DFT results

hexagonal Pd₂CoNiGe₂ [P6̄m2] was studied in PET-OMat-S (machine-learned potential), where its C44 equals 49.95 GPa.

Within r2SCAN, TiMn₂ Laves phase (biaxial ε_∥ = -2.4%, (0001) plane) is found to have a net magnetic moment μ of 1.5 Bohr magnetons per atom.

trigonal MnZnO₂ [P3m1] (↑↓↑↓ spin stacking of (0001) planes) was studied in PBEsol, where its net magnetic moment μ equals 0.0 Bohr magnetons per atom.

HfSn3O6 [P4/mmm] (at 6 GPa) was studied in PBEsol, where its cell length a equals 4.051 Å, its c equals 8.028 Å, its theoretical density equals 7.947 g/cm3, its avg. NN distance r_NN equals 2.174 Å, its shortest bond length from Hf to its first coordination sphere equals 2.026 Å and its maximum distance from Hf to its first-shell neighbors equals 2.032 Å.

monoclinic Al₂Ga₂P₃As [Pm] (at 1.5 gigapascals) was studied in GLLB-SC, where its theoretical direct band gap equals 2.265 eV.

Within PBE, hexagonal TbFe₄B [P6/mmm] is found to have a cell length a of 5.065 Å and a c of 7.035 Å.

Within r²SCAN+rVV10, InGa3TeSe3 [P3m1] (-1.5% biaxial strain in the (0001) plane) (remark: without LO-TO splitting) is found to have a top zone-centre optical mode of 303 cm⁻¹.

Within PBEsol, cubic cesium cadmium triiodide [Pm3̄m] is found to have a N(E) within ~0.2 eV of E_F of 0.346 states/eV per atom, a VRH shear modulus G of 10.49 GPa, a Hill-averaged Young's modulus of 27.31 GPa, a C11 of 41.56 GPa, a C12 of 13.73 GPa and a C44 of 8.67 GPa.

monoclinic hexaiododisilane [C2/m] was studied in rev-vdW-DF2, where its theoretical VBM–CBM gap equals 2.4 eV.

Within HSEsol, cubic rubidium hexafluoromanganate(IV) (biaxial ε_∥ = +0.8%, (111) plane) is found to have a maximum atom-resolved spin moment of 2.895 Bohr magnetons.

Within HSE06@PBE, hexagonal Li3Sb [P63/mmc] (on the lattice of Li3Bi) is found to have a theoretical VBM–CBM gap of 1.1 eV. In the lab, Li3Sb (hexagonal, P63/mmc) shows a band gap of 1.0 eV (n-type).

A 2D sheet of ScAsSe₂Te (with the lattice vectors of ScSbSe₂Te) was studied in HSE06+D3(BJ), where its theoretical VBM–CBM gap equals 0.6 eV.

Within PBEsol, trigonal AuIn [P3̄m1] (remark: doubtful) is found to have a ⟨v_F⟩ of 8.537 10⁵ m/s.

hexagonal Y₂MoN₂O₂ [P6̄m2] (at 2.5 gigapascals) was studied in PBE+U, where its net magnetic moment μ equals 0.1 Bohr magnetons per atom.

hexagonal tantalum nitride [P6₃/mmc] (biaxial ε_∥ = -1.5%, (0001) plane) was studied in r2SCAN, where its cell length a equals 2.863 Å, its c equals 5.935 Å, its theoretical density equals 15.37 g/cm3, its avg. NN distance r_NN equals 2.221 Å, its shortest bond length from N to its first coordination sphere equals 2.221 Å and its maximum distance from N to its first-shell neighbors equals 2.221 Å. Experimentally, unstrained TaN (P63/mmc) has a = 3.048, c = 4.918 Å (diffraction). Experimentally, unstrained TaN (hexagonal, P-62m) has a density of 14.1 g/cm³ (directly measured, not X-ray density).

InAl2P2N [P3m1] was studied in PET-MAD-S 1.6 (machine-learned potential), where its atomic volume equals 19 Å^3/atom.

Within LDA, rhombohedral NiCu₃ [R3̄m] (biaxial ε_∥ = -2%, (0001) plane) is found to have a N(E) within ~0.2 eV of E_F of 0.465 states/eV per atom, a ⟨v_F⟩ of 5.882 10⁵ m/s, a strain energy per atom of 12.08 meV/atom and a mean in-plane normal stress in the tension-positive convention of -9.695 GPa.

Within LDA, Na2CrO4 [Cmcm] (remark: doubtful) is found to have a CBM effective mass of 3.66 m_0.

Within PBE+U, monoclinic KLiMn₃O₆ [C2] (at 8 gigapascals) (remark: doubtful) is found to have a directionally averaged hole effective mass (harmonic mean) of 7.672 m_0.

Within GFN1-xTB (tight binding), ZrSi4C5 [R3m] is found to have an atomic volume of 12 Å^3/atom.

Within PBE, Cu [Fm-3m] (remark: doubtful) is found to have a VRH shear modulus G of 52.13 GPa, a Hill-averaged Young's modulus of 139.4 GPa, a C11 of 178.8 GPa, a C12 of 124.8 GPa, a C44 of 80.80 GPa and a ν (Hill average) of 0.337. As measured, it has a shear modulus of 46 GPa (298 K, annealed), a Young's modulus of 120 GPa (fcc), a C11 of 168 GPa (single crystal, 300 K), a C12 of 122 GPa (fcc), a C44 of 75.7 GPa (single crystal, 298 K) and a Poisson's ratio of 0.33 (fcc, polycrystal).

Within PBEsol, trigonal Cs₂NaBr₃ [P3̄m1] (with the lattice vectors of Cs₂NaCl₃) is found to have a wavenumber of the lowest-lying optical phonon at the Brillouin zone centre (negative if imaginary) of 52.77 cm⁻¹.

gallium arsenide (under biaxial strain of +1.5% in the (110) plane, other dimensions fixed) was studied in bond-order (force field) (remark: without LO-TO splitting), where its top zone-centre optical mode equals 296 cm⁻¹. Measurements on unstrained GaAs (F-43m) find a highest zone-centre phonon of 269 cm⁻¹ (far-infrared ellipsometry).

half-Heusler NiMnSb [F4̄3m] was studied in LDA, where its atomic volume equals 16 Å^3/atom. When NiMnSb (F-43m) is measured, the volume is 17.16 Å³/atom (diffraction).